First-principles data

At the MS2 level, chalcopyrite copper aluminium ditelluride shows a formation energy of -0.35 eV/atom.
According to DFT (PBE), rock-salt HfC (space group Fm-3m) has a formation energy of -0.92 eV/atom. In the lab, HfC (Fm-3m) shows a formation enthalpy of -1.13 eV/atom (NaCl type).
At the DFT (r2SCAN) level, K2Zn(CN)4 (dipotassium tetracyanozincate) (space group Fd-3m, no. 227) shows a formation energy of -0.20 eV/atom. Experiment gives it a formation enthalpy of -100 kJ/mol, or -0.09422 eV/atom (298 K).
At the revTPSS level, Th3P4-type La3Te4 shows a formation energy of -1.71 eV/atom.
According to revPBE, α-AuTi has a formation energy of -0.43 eV/atom.
At the HSEsol level, β-GeS2 (space group P21/c) shows a formation energy of -0.40 eV/atom. Experiment gives it a formation enthalpy of -125 kJ/mol (at 298 K, by fluorine bomb calorimetry).
According to r²SCAN0, TaPbSe2 (space group P-6m2, no. 187) has a formation energy of -0.83 eV/atom.
At the revPBE+D3 level, Pb3Sc5 (space group P6_3/mcm, no. 193) shows a formation energy of -0.53 eV/atom. Experimentally, it has a formation enthalpy of -490 kJ/mol, or -0.635 eV per atom (give or take 0.03, by direct synthesis calorimetry).
At the revPBE level, K2SiO3 (potassium metasilicate) (space group P2_1/c, no. 14) (remark: it relaxed far from the starting structure) shows a formation energy of -2.20 eV/atom. In experiments on K2SiO3 (phase not stated), the formation enthalpy is -1545.1 kJ/mol (298 K).
According to B3LYP, TlCl (thallium monochloride) (space group Pm-3m, no. 221) has a formation energy of -1.13 eV/atom. Experimentally, it has a formation enthalpy of -204.1 kJ/mol, or -1.058 eV/atom (298 K).
At the PBE0 level, orthorhombic barium diiodide (space group Pnma, no. 62) shows a formation energy of -2.05 eV/atom. Measurements on it find a formation enthalpy of -602 kJ/mol, or -2.08 eV/atom (298 K).
At the DFT (PBEsol) level, Cs2CO3 (space group P21/c) shows a formation energy of -1.81 eV/atom. Experimentally, it has a formation enthalpy of -1139.7 kJ/mol (298 K).
According to r²SCAN+D4, cubic strontium titanium trioxide (space group Pm-3m, no. 221) has a formation energy of -3.51 eV/atom. In experiments on it, the formation enthalpy is -398.9 kcal/mol.
At the r²SCAN+D3 level, Ru4PrP12 (space group Im-3, no. 204) shows a formation energy of -0.79 eV/atom.
At the DFT (PBE) level, Ti5Ge3 (space group P6_3/mcm, no. 193) shows a formation energy of -0.70 eV/atom. Experimentally, it has a formation enthalpy of -558 kJ/mol (give or take 0.052, by the third law with an estimated entropy, at 298 K, by Knudsen effusion mass spectrometry).
At the HSE06, corrected for spin-orbit coupling level, Tl2Te (thallous telluride) (space group C2/c, no. 15) shows a formation energy of -0.28 eV/atom. Measurements on it find a formation enthalpy of -19.2 kcal/mol (298 K).
According to BLYP, B2 ScIr (space group Pm-3m) has a formation energy of -1.17 eV/atom. As measured, it has a formation enthalpy of -0.93 eV per atom (give or take 0.031, by direct synthesis calorimetry).
At the r²SCANh level, olivine-type cadmium orthogermanate shows a formation energy of -1.57 eV/atom.
According to DFT (PBE), monoclinic nickel diphosphide (space group C2/c, no. 15) has a formation energy of -0.39 eV/atom. Experiment gives it a formation enthalpy of -0.4467 eV/atom (298 K, relative to white phosphorus).
According to r²SCAN+D4, SnMgSrSe4 (space group Fdd2, no. 43) has a formation energy of -1.30 eV/atom.
According to SCAN, CsCl-type CsBr (space group Pm-3m) has a formation energy of -2.01 eV/atom. Experiment gives it a formation enthalpy of -97.7 kcal/mol (298 K).
At the DFT (PBE) level, K2Ce(PO4)2 (space group I41/amd) shows a formation energy of -2.57 eV/atom.
At the r²SCANh level, CaWO4 (calcium wolframate) (space group I4_1/a, no. 88) shows a formation energy of -2.85 eV/atom. Experimentally, it has a formation enthalpy of -1645.2 kJ/mol (single crystal, 298 K).
According to BEEF-vdW, perovskite gadolinium manganite has a formation energy of -2.67 eV/atom.